DFT results

With HSEsol, we obtain for monoclinic Li₂SrAs₂ in No. 12 a volume of 21.1 A^3/atom.
Calculations on hexagonal LaHg₃ in No. 194 with DFT-PBE yield a volume of 26.6 A^3/atom.
With r2SCANh, we obtain for triclinic Lu₃Hf₄Nb₃O₂₀ in No. 2 a volume of 11.7 A^3/atom.
Calculations on tetragonal LaAgAs₂ in No. 129 with DFT-PBEsol yield a volume of 21.7 A^3/atom.
With r2SCAN+rVV10, we obtain for PtICl in R-3m a volume of 28.5 A^3/atom.
With r2SCAN+rVV10, we obtain for Ni2In-type barium hydride a volume of 16.7 A^3/atom. As measured, BaH2 (Pnma) has a volume of 18.54 Å³/atom (diffraction).
With r2SCAN+rVV10, we obtain for rhombohedral TlGdSe₂ in No. 166 a volume of 29.1 A^3/atom.
With DFT-r2SCAN, we obtain for trigonal K₄Mo₃Re₆O₂₇ in No. 156 a volume of 12.6 A^3/atom.
With DFT-r2SCAN, we obtain for YRuB2 in Pnma a volume of 12.4 A^3/atom.
Calculations on orthorhombic Er₂AlSi₂ in No. 71 with DFT-r2SCAN yield a volume of 19.6 A^3/atom. Measurements on it find a volume of 19.56 Å³/atom (diffraction).
Calculations on tetragonal Rb₄Co₂F₁₁ in No. 107 with r2SCAN+U yield a volume of 17.4 A^3/atom.
With DFT-PBEsol, we obtain for rhombohedral NbSCl in No. 160 a volume of 20.1 A^3/atom.
Calculations on Hf3Te2S2Br4 in C2/m with r2SCAN+rVV10 yield a volume of 29.1 A^3/atom.
Calculations on cubic SrAg₂ in No. 227 with DFT-PBE yield a volume of 25.0 A^3/atom. In the lab, SrAg2 (Imma) shows a volume of 25.57 Å³/atom (diffraction).
With r2SCAN+rVV10, we obtain for InSiI5 in P21/m a volume of 40.4 A^3/atom.
Calculations on orthorhombic Pd₈Se in No. 65 with DFT-PBE yield a volume of 16.1 A^3/atom.
With r2SCAN+D4, we obtain for N2S6O4 in P1 a volume of 18.0 A^3/atom.
Calculations on tetragonal Li₂FeAuAs₂ in No. 115 with DFT-r2SCAN yield a volume of 17.9 A^3/atom.
With r2SCAN+rVV10, we obtain for NiFeOF3 in C2/m a volume of 10.9 A^3/atom.
With rev-vdW-DF2, we obtain for tetragonal Ti₂HgH₂ in No. 139 a volume of 11.6 A^3/atom.
With r2SCAN+U, we obtain for hexagonal CsBiCoO₄ in No. 173 a volume of 21.1 A^3/atom.
Calculations on lutetium cobaltite perovskite with DFT-PBE yield a volume of 10.2 A^3/atom. Experimentally, it has a volume of 10.01 Å³/atom (diffraction).
With DFT-r2SCAN, we obtain for cubic Pd₄SnSb₁₂ in No. 204 a volume of 25.5 A^3/atom.
With DFT-r2SCAN, we obtain for monoclinic Ba₂LaRuO₆ in No. 12 a volume of 15.7 A^3/atom. As measured, Ba2LaRuO6 (P-1) has a volume of 15.59 Å³/atom (diffraction).